Computed values

UZrS2Se2 (#31); DFT (r2SCAN); magnetic moment per atom: 0.33 Bohr magnetons per atom
CoIr4, (0001) film, about 11 Å thick ({111} on the underlying cubic axes), with Pt for the outermost Ir; MS1; magnetic moment per atom: 0.19 Bohr magnetons per atom
SnVO2 (#166), (11-20)-oriented surface, 4.6 Å film; DFT (r2SCAN); magnetic moment per atom: 0.44 Bohr magnetons per atom
V3S4 (#12), (110)-oriented surface, 6.1 Å film; PBEsol+SOC (remark: not the ground state); magnetic moment per atom: 0.25 Bohr magnetons per atom
CuCo3 (#123), (110)-oriented surface, 3.5 Å film; hybrid DFT (HSE06); magnetic moment per atom: 1.58 Bohr magnetons per atom
Nd2Be2SiO7 (#113); HISS; magnetic moment per atom: 0.50 Bohr magnetons per atom [experiment: saturation moment per atom = 0.2033 μB (2 K, field-saturated magnetisation at 12 T)]
MnAl (Pmma); hybrid DFT (HSE06); magnetic moment per atom: 1.65 Bohr magnetons per atom
PtVTiSe6 (#8); rVV10; magnetic moment per atom: 0.11 Bohr magnetons per atom
CdVO3 (Pnma), (100) surface, 14.3 Å film; hybrid DFT (HSE06); magnetic moment per atom: 0.20 Bohr magnetons per atom
InNi5 (#65); DFT (LDA); magnetic moment per atom: 0.11 Bohr magnetons per atom
NbFeP (Pnma), (010) surface, 5.3 Å film; DFT (LDA); magnetic moment per atom: 0.16 Bohr magnetons per atom
Mn2NbZr (#225); r2SCAN-L; magnetic moment per atom: 0.12 Bohr magnetons per atom
SnVSe4 (#2); rVV10 (remark: doubtful: it relaxed to a cell whose proportions differ from the given one's by over 8%); magnetic moment per atom: 0.13 Bohr magnetons per atom
Ni2Ru3Fe3Co8 (#42); SOGGA; magnetic moment per atom: 0.86 Bohr magnetons per atom
Ba2UCuO6 (I4/m), (100) surface, 5.7 Å film; DFT (r2SCAN); magnetic moment per atom: 0.10 Bohr magnetons per atom
InRuO4 (#13), (001)-oriented surface, 7.8 Å film; DFT (r2SCAN) (remark: not the ground state); magnetic moment per atom: 0.28 Bohr magnetons per atom